Calculated properties

Task: estimate the r²SCAN result for Ir2BeAl (P4/mmm) (no spin).
Answer: average volume per atom 12.1 A^3/atom

Task: estimate the r²SCAN result for RhBiSb (P2_1/c, monoclinic).
Answer: average volume per atom 23.5 A^3/atom

Task: estimate the r2SCAN+rVV10 result for La3RhTe2 (I4/mmm, tetragonal).
Answer: average volume per atom 31.8 A^3/atom

Task: estimate the r2SCAN+U result for Sr4Cu3ReO12 (I4/mmm, tetragonal).
Answer: average volume per atom 11.8 A^3/atom

Task: estimate the r2SCAN0 result for Ba7Ca16HgBr48 (P31m, trigonal) (NM calculation).
Answer: average volume per atom 36.7 A^3/atom

Q: What does r2SCAN+rVV10 give for omeiite (OsAs2) (Pnnm, orthorhombic)?
A: The average volume per atom is 16.9 A^3/atom.
Experiment gives it a volume of 16.66 Å³/atom (298 K, diffraction).

Task: estimate the r²SCAN result for Si4O7S2 (P1).
Answer: average volume per atom 16.5 A^3/atom

Q: What does r²SCAN give for Y2ScS4 (I4/mmm, tetragonal)?
A: The average volume per atom is 22.7 A^3/atom.

Q: What does r²SCAN give for Hf3AsS3 (P6_3/m, hexagonal)?
A: The average volume per atom is 23.0 A^3/atom.

Q: What does r²SCAN give for Nb2ZnGa5 (P-4m2, tetragonal) (NM calculation)?
A: The average volume per atom is 15.6 A^3/atom.

Task: estimate the r²SCAN result for Y3Pt4Al7 (C2/m, monoclinic).
Answer: average volume per atom 18.2 A^3/atom

Task: estimate the r2SCAN+rVV10 result for Tl2ZnCl4 (Pnma, orthorhombic).
Answer: average volume per atom 28.0 A^3/atom